DFT results

| compound | symmetry | theory | volume [A^3/atom] | measured |
|---|---|---|---|---|
| CrFe2C | Pnma, #62 | r²SCAN | 9.8 | - |
| CaFe4Al8 | I4/mmm | r²SCAN | 14.8 | - |
| RaCeO3 | Imma | r²SCAN | 17.8 | - |
| HfMnRuAl | F-43m, #216 | r²SCAN | 15.7 | - |
| K3HgO | P21/m, #11 | r2SCAN+rVV10 | 28.1 | - |
| Rb3Pd2O4 | Cmcm, #63 | r²SCAN | 19.4 | - |
| Na2Pd(NO2)4 | Pna21, #33 | r²SCAN | 13.1 | volume 13.28 Å³/atom (diffraction) |
| TlSiF5 | Imm2, #44 | r²SCAN | 18.4 | - |
| Sr2YNpO6 | P21/c | r2SCAN+U | 15.3 | - |
| Nb2RhAu | P4/mmm, #123 | r²SCAN | 16.3 | - |
| Zr2ZnN | P63/mmc | r²SCAN | 16.3 | - |
| C9H12N2O2S | P21, #4 | r2SCAN+rVV10 | 9.1 | - |
| HfTa2Pd9 | I4/mmm | r²SCAN | 15.4 | - |
| TiMnAl | Amm2, #38 | r²SCAN | 15.2 | - |
| Na2YHgF8 | P-1, #2 | r²SCAN | 13.3 | - |
| Rb3LaTe2O9 | P63/mmc, #194 | r²SCAN | 16.6 | - |
| La2In3SnTe6 | C2/m, #12 | r2SCAN+rVV10 | 34.3 | - |
| Fe4Ge | P-1, #2 | r²SCAN | 12.1 | - |
| Ca2Mg3Pt2In | Cm, #8 | r²SCAN | 22.6 | - |
| FeTeS | Pmn21, #31 | r²SCAN | 17.3 | - |
| Ti5Co | Cmcm, #63 | r²SCAN | 15.9 | - |
| NaAgInBr6 | P312, #149 | r2SCAN+rVV10 | 28.9 | - |
| CaMoB4 | P6/mmm, #191 | r²SCAN | 10.0 | - |
| CsRbSr2As2 | P4mm, #99 | r2SCAN+rVV10 | 39.7 | - |